Calculated properties

Formula & Symmetry & System & expt. & Theory & Remark & Result \\
\hline
Nb5C4N & R-3m & - & - & PBEsol & - & bulk modulus B$_0$ 320 GPa \\
HfZrV2O8 & P422 & - & - & r²SCAN & - & volume 10.3 Å^3/atom \\
ZrO2 & P3121 & - & - & PBEsol & doubtful & hole conductivity effective mass (directional harmonic mean) 2.172 mₑ \\
ZnZrN2 & I41/amd & - & - & HSE06 & - & m$_e$* 0.37 mₑ \\
orthorhombic Ni$_4$PtPdB$_2$ & Amm2, #38 & (001) in-plane biaxial strain of +1.6% & - & WC & - & calculated energy band gap 0.00 eV \\
Ni3Sb & P63/mmc & at 20 GPa & - & LDA+SOC & - & electronic DOS in a window of about ±0.2 eV centered on the Fermi energy 0.676 states/eV per atom \\
V2MoAl & P42/mmc & - & - & PET-OMat-S (machine-learned potential) & - & volume 14.4 Å^3/atom \\
tetragonal GaPd$_5$Zr & P4/mmm, #123 & [001] axis strained uniaxially by +2% & - & r2SCAN+SOC & - & volume 16.2 Å^3/atom \\
orthorhombic GaNb & Pnma, #62 & - & - & r²SCAN & - & calculated energy band gap 0.00 eV \\
monoclinic Ni$_2$PdPt$_2$Fe$_2$ & C2/m, #12 & - & - & r²SCAN & - & magnetic moment per atom 1.24 μB/atom \\
MoFe8 & I4/mmm & - & - & r²SCAN & doubtful & electronic DOS in a window of about ±0.2 eV centered on the Fermi energy 1.040 states/eV per atom; spin polarisation near the Fermi level -61.76 %; largest local spin magnetic moment μ$_{spin}$ 2.353 μB \\
beta-cristobalite SiO$_2$ & I$\bar{4}$2d, #122 & (100) in-plane biaxial strain of +2.4% & unstrained SiO2 (P3221): volume 12.54 Å³/atom (diffraction) & BKS (force field) & - & volume 17.4 Å^3/atom \\